{"compound": "monoclinic Ag2CdSe3SiTe", "space_group": "Cm", "system": "(010) face", "method": "r2SCAN+rVV10", "remark": "on (010), S next to Ag and Cd, H to Se", "H2S dissociation barrier relative to the adsorbed molecule at the DFT level used [eV]": 0.25, "H2S dissociation TS energy (functional used in this trial) [eV]": -0.62, "final-state energy EFS for H2S dissociation onto adjacent sites, with this calculation's XC functional [eV]": -1.09}
{"compound": "orthorhombic yttrium iridium silicide YIrSi", "space_group": "Pnma", "method": "r²SCAN", "E_form of the lowest-energy stoichiometric antisite pair [eV]": 2.51}
{"compound": "delta-Ga3Ni5", "system": "(221) face, spin-restricted", "method": "r²SCAN", "specific surface energy [J m⁻²]": 1.59}
{"compound": "monoclinic MnO6Si2Zn", "space_group": "C2/c", "method": "r2SCANh", "formation enthalpy [eV/atom]": -2.59}
{"compound": "B27 titanium monosilicide", "method": "r²SCAN", "elongation of the equilibrium crystal habit": 1.2, "flatness of the minimum-surface-energy crystal shape": 1.005, "dominant facet family's share of the equilibrium crystal shape (ECS) area [%]": 37, "weighted surface energy γ̄ (Wulff shape) [J m⁻²]": 1.82, "5 nm particle formation energy [eV/atom]": -0.577, "ECS sphericity": 0.92}
{"compound": "BeB2C2", "space_group": "Pmmn", "method": "r²SCAN", "net magnetic moment μ [Bohr magnetons per atom]": 0.00}
{"compound": "rhombohedral ILa5Te4", "space_group": "R-3m", "method": "r²SCAN", "net magnetic moment μ [Bohr magnetons per atom]": 0.00}
{"compound": "SD-Li2NO2P", "method": "r2SCAN+rVV10", "formation enthalpy [eV/atom]": -2.09}
{"compound": "ZnIn2GeN4", "space_group": "Pc", "method": "HSE06", "calculated energy band gap [eV]": 1.63}
{"compound": "MnN", "space_group": "P63/mmc", "method": "r²SCAN", "bulk modulus B [GPa]": 186, "lab value": "MnN (I4/mmm): bulk modulus = 173 GPa (powder, X-ray diffraction in a diamond anvil cell)"}
{"compound": "cubic magnesium indium sulfide", "space_group": "Fd-3m", "method": "r2SCAN+U, scaled to measurement", "r²SCAN+U emission energy Eem of Mn²⁺ [eV]": 2.29}
{"compound": "orthorhombic BiSbSe3", "space_group": "Pnma", "system": "temperature: 300, carriers: electrons, doping: 19", "method": "phonons at Γ and the response to a field (r2SCAN+rVV10)", "low-frequency dielectric constant used as input to AMSET": 73.3, "ħω_po [meV]": 18}
{"compound": "hexagonal intermetallic CaAgPb", "space_group": "P-6m2", "method": "r²SCAN", "net magnetic moment μ [Bohr magnetons per atom]": 0.00}
{"compound": "ottemannite tin sesquisulfide", "space_group": "Pnma", "method": "an optimally tuned hybrid (PBE-based)", "tuned SR EXX fraction [%]": 21.5, "WF spread Ω for the orbital used to tune the hybrid [Å²]": 2.61}
{"compound": "TlSc3N2", "space_group": "P63/mmc", "method": "r²SCAN", "mass density [g/cm³]": 6.68, "E_hull (compound itself excluded from the hull) [meV/atom]": 1, "E_coh [eV/atom]": 5.55, "DOS at the Fermi level [per eV per atom]": 0.31}
{"compound": "orthorhombic zinc gallium tin antimonide ZnGaSnSb3", "space_group": "C2221", "method": "r2SCAN+rVV10, with faces that a learned potential relaxed and DFT didn't", "energy of formation of a 5 nm nanocrystal based on surface slabs optimised with an ML potential instead of DFT [eV/atom]": 0.047}
{"compound": "Lu2CdS4", "space_group": "Fd-3m", "system": "neutral S vacancy", "method": "r2SCAN+rVV10", "change in total cell magnetization due to one vacancy [Bohr magnetons]": 0.00}
{"compound": "monoclinic I2O6Pb3Se2", "space_group": "C2/c", "method": "the study of doping limits (r2SCAN, against HSE06's band edges)", "n-type doping limit (E_CBM − EF) [eV]": 1.47}
{"compound": "FeCo2Sn3", "space_group": "Pmma", "method": "r²SCAN", "net magnetic moment μ [Bohr magnetons per atom]": 0.00}
{"compound": "FeZr7O16", "space_group": "P1", "method": "HSE06", "calculated energy band gap [eV]": 2.02}
{"compound": "GdNi2", "space_group": "Fd-3m", "system": "(111) surface", "method": "r²SCAN", "specific surface energy [J m⁻²]": 1.55}
{"compound": "Sc16O15", "space_group": "R-3m", "method": "r2SCAN+rVV10", "mass density [g/cm³]": 4.56, "E_hull (compound itself excluded from the hull) [meV/atom]": 66, "E_coh [eV/atom]": 6.65, "DOS at the Fermi level [per eV per atom]": 0.47}
{"compound": "orthorhombic yttrium zirconium oxide Y2ZrO5", "space_group": "Pnma", "method": "r²SCAN", "ion-clamped dielectric constant (r²SCAN)": 4.67}
{"compound": "monoclinic AsO56Se7Te16", "space_group": "Cm", "method": "HSE06+D3", "formation enthalpy [eV/atom]": -0.83}